DFT results

crystal, symmetry, system, functional, remark, result, lab value
delafossite CuRhO2, R-3m, -, r²SCAN+U, -, volume 11.7 Å³ per atom, volume = 11.71 Å³/atom (diffraction)
Ta2PdSe4S2, C2/m, -, r²SCAN+rVV10, -, formation energy -0.85 eV per atom, -
Zn3In2Se6, R3, -, r²SCAN+rVV10, -, binding energy of a hydrogen-like donor 19.3 meV; orbital radius of a hydrogen-like donor 36.5 Å; static permittivity that screens a point charge 10.2, -
Ba16Mn7CrO32, C2/m, -, r²SCAN+U, -, formation energy -2.63 eV per atom, -
ZrPdGe, Pnma, (210) surface, r2SCAN, -, adsorption energy of whole H2 in r2SCAN -0.33 eV, -
Mn5Fe2, C2/c, (201) surface, r2SCAN, -, work function 4.59 eV, -
D022 WNi3, -, -, r2SCAN, -, theoretical band gap 0.00 eV, -
α-tantalum, -, -, r2SCAN, -, shear modulus 66 GPa; Young's modulus 180 GPa, "shear modulus = 69.2 GPa (bcc), Young's modulus = 190 GPa"
TiIr31, Pm-3m, no spin, r2SCAN, -, density 21.92 g/cm³; cohesive energy 7.13 eV/atom; states at Fermi level 0.872 per eV per atom, -
Sc2N, P-3m1, -, r2SCAN, -, largest atomic moment 0.19 μB; magnetisation 0.00 T; size of the spin polarisation at Fermi level 0.00 %; lead of parallel spins over the best other order -32.3 meV per magnetic atom, -
Ti36In18ON17, P-3m1, no spin, r2SCAN, -, density 6.53 g/cm³; cohesive energy 5.34 eV/atom; states at Fermi level 0.515 per eV per atom, -
Bi17In6AlO36, P1, -, r²SCANh, -, formation energy -1.41 eV per atom, -
HfNi2Si2, I4/mmm, -, r2SCAN, -, density 8.77 g/cm³; energy above competing phases -7 meV/atom; cohesive energy 5.78 eV/atom; states at Fermi level 0.47 per eV per atom, -
Mn5Co3, Cmmm, -, r2SCAN, -, bulk modulus 145 GPa, -
SrLaCuS3, Pnma, -, r2SCAN, -, volume 22.3 Å³ per atom, -
As2OS2, P4/nmm, -, r²SCAN+rVV10, -, density 4.58 g/cm³; energy above competing phases 250 meV/atom; cohesive energy 3.32 eV/atom, -
Sb16Te3, R-3m, -, r²SCAN+D4, -, elongation of the equilibrium shape 1; flatness of the equilibrium shape 2.29; share of the equilibrium shape on its main form of face 50 %; mean surface energy of the equilibrium shape 0.31 J/m²; formation energy of a 5 nm particle 0.062 eV per atom; sphericity of the equilibrium shape 0.79, -
HfTaC, Pnma, -, revTPSS, -, formation energy -0.67 eV per atom, -
CaCu3Ir4O12, Im-3, compare: mixture, LDA against the same mixture relaxed again, -, energy in LDA above the mixture of its competing phases 58 meV per atom, -
Sr2Pr2NiCrO8, Amm2, -, "r²SCAN+rVV10, without spin-orbit coupling, averaged at 300 K, over all directions", -, mean hole mass 0.65 mₑ, -
Ba2AlSi, Amm2, -, r2SCAN, the magnetic order is undecided, net magnetic moment 0.19 μB per atom, -
LaNbO3(TeO3), P-1, (101) surface, r2SCAN, perhaps lowered by a distortion, surface energy 0.65 J/m², -
α-lanthanum sulfide, -, (013) surface, r2SCAN, "on (013), next to La and S", barrier to splitting adsorbed H2 in r2SCAN 0.57 eV; barrier to splitting gaseous H2 in r2SCAN 0.468 eV; energy of H2's fragments side by side in r2SCAN -0.01 eV; transition-state energy for splitting H2 in r2SCAN 0.47 eV, -
LuAlO3 (LuAP), P63cm, (11-20) surface, r2SCAN, -, surface energy 1.03 J/m², -